{"compound": "sperrylite (platinum diarsenide)", "method": "PBE", "bulk modulus [GPa]": 136, "experiment": "bulk modulus 224 GPa (cubic pyrite, powder, synchrotron X-ray diffraction in diamond anvil cell)"}
{"compound": "orthorhombic beryllium silicon nitride", "method": "PET-OMAD, Reuss's bound at 300 K, on a structure that the potential relaxed and DFT didn't", "bulk modulus [GPa]": 213}
{"compound": "rutile-type iridium oxide", "method": "rVV10", "lattice constant a [Å]": 4.556, "lattice constant c [Å]": 3.217, "experiment": "a = 4.49, c = 3.14 Å (rutile)"}
{"compound": "defect chalcopyrite zinc gallium selenide", "space_group": "I-4", "method": "optB88-vdW", "formation energy [eV per atom]": -0.6}
{"compound": "MnPSe3 (manganese phosphorus triselenide)", "space_group": "R-3", "method": "r²SCAN+rVV10", "volume [Å³ per atom]": 23}
{"compound": "Ag2WO4 (silver tungstate)", "space_group": "Pnn2", "method": "RPBE", "remark": "the highest of several in any direction", "LO phonon at Γ [cm⁻¹]": 856}
{"compound": "CrP4", "space_group": "C2/c", "method": "optB88-vdW", "volume [Å³ per atom]": 15}
{"compound": "alpha-lithium oxide", "method": "LAK", "bulk modulus [GPa]": 89, "experiment": "bulk modulus 90 GPa (anti-fluorite)"}